Computed values

crystal, space group, case, method, remark, result, experiment
In2S3, P61, "substitutional Ga impurity at the In site (5-fold site), 1 in 12", r2SCAN, doubtful: it includes the strain energy of another functional's geometry, energy of substitution 0.16 eV, -
Co, Fm-3m, -, PBEsol, -, DOS near EF (about ±0.2 eV) 1.184 states/eV per atom; mean magnitude of the group velocity on the Fermi surface 3.696 10⁵ m/s; spin polarization near EF -73.36 %; largest local spin magnetic moment μ_spin 1.693 Bohr magnetons, "Co (cubic close-packed (fcc), nanocrystalline, Fm-3m): ordered moment 1.8 μB (film, 21.6 nm, for Co, 300 K, SQUID magnetometry)"
InTe, I4/mcm, "(101) surface, 10.8 Å film", r2SCAN, doubtful: it includes the strain energy of another functional's geometry, surface energy 0.38 J/m^2, -
In, -, "(001) film, about 12 Å thick", PBEsol, -, work function φ 3.85 eV, -
Sn2VNbO8, Immm, -, SevenNet-0 (machine-learned potential), -, Debye temperature from elastic constants 470.9 K, -
ZrHfN2I2, R3m, "neutral vacant Zr site, 24-atom cell", PBEsol, -, total magnetic moment per cell 0.000 Bohr magnetons; largest local spin magnetic moment μ_spin 0.000 Bohr magnetons, -
(11-20) ferroelectric TaLiO3 surface, R3c, 5.1 Å film, PW91, -, CBM depth below vacuum 2.55 eV, -
Bi3SbTe6, Cm, "neutral interstitial Te, 30-atom cell, from the pure elements", LDA, doubtful: it includes the strain energy of another functional's geometry, formation energy E_f 1.02 eV, -
Heusler VMn2Al, Fm-3m, -, RPBE, doubtful, DOS near EF (about ±0.4 eV) 0.620 states/eV per atom; largest local spin magnetic moment μ_spin 1.590 Bohr magnetons, "ordered moment 1.5 μB (for Mn, give or take 0.3, by neutron diffraction)"
(100) monoclinic GaInO3 surface, -, 19.0 Å film, HSE06@PBE, "doubtful: differences from other cells or methods may come from unequal k-meshes, smearings or other settings", theoretical energy band gap 3.35 eV, "bulk GaInO3 (β-Ga2O3 type, C2/m): band gap 3.3 eV (approximate)"
CdTe, -, -, WC, -, theoretical energy band gap 0.45 eV, band gap 1.49 eV (300 K)
(10-10) LuF3 surface, P-3m1, 16.5 Å film, PBEsol, -, E_vac − E_VBM 9.07 eV, -
ordered In1.5Al0.5S3, R3, -, PET-OMat-S+D3(BJ) (machine-learned potential), -, B0 82 GPa, -
LaTh2Ir3Cd3, Amm2, -, r2SCAN, -, atomic volume 22.6 A^3/atom, -
(110) Ca3BN3 surface, P4/mmm, 12.6 Å film, revPBE, -, theoretical energy band gap 1.01 eV, -
wurtzite BP, P63mc, "(10-10) surface, 8.3 Å film", PBE+D3(BJ), doubtful: it includes the strain energy of another functional's geometry, surface energy 1.91 J/m^2, -
TiSSe, P3m1, "substitutional Bi impurity at the Se site (site 3 of 3), 1 in 12", optB88-vdW, doubtful: it includes the strain energy of another functional's geometry, energy of substitution 1.78 eV, -
ordered Ta0.25Nb0.75P, Pm, "neutral vacant Nb site (site 2 of 3), 32-atom cell", PBE, -, DOS near EF (about ±0.4 eV) 0.582 states/eV per atom, -
V6WN7, R-3, "neutral vacant N site (next to 6 V), 28-atom cell", PBEsol, -, DOS near EF (about ±0.4 eV) 0.571 states/eV per atom, -
Sb2SeSTe, P2/m, "substitutional Ge impurity at the Sb site (next to 2 S, 1 Se and 3 Te), 1 in 16", r2SCAN+rVV10, doubtful: it includes the strain energy of another functional's geometry, energy of substitution 0.33 eV, -
CdI2-type MgI2, -, "nanosheet, 1 layer", LDA, -, E_vac − E_VBM 6.30 eV, -
Co2Fe, P-6m2, -, PBEsol, -, length of lattice vector a 2.442 angstrom; lattice parameter c 12.02 angstrom; theoretical density 9.293 g cm⁻³; mean NN distance 2.439 angstrom; smallest interatomic separation 2.435 angstrom, -
Y2O3, R-3c, -, SevenNet-l3i5 (machine-learned potential), -, atomic volume 15.0 A^3/atom, "Y2O3 (Ia-3): volume 14.90 Å³/atom (295 K, diffraction)"
HfGeZrTiO8, P2, -, MACE-MPA-0 (machine-learned potential), -, arithmetic mean of the Voigt and Reuss shear moduli 45.86 GPa; Young's modulus E in the Hill approximation 126.1 GPa; maximum phonon frequency at Γ (simulation cell) 771.1 cm⁻¹; ν (Hill average) 0.375; polycrystalline longitudinal sound velocity 6.425 km s⁻¹; transverse sound velocity vt of the polycrystalline aggregate 2.873 km s⁻¹, -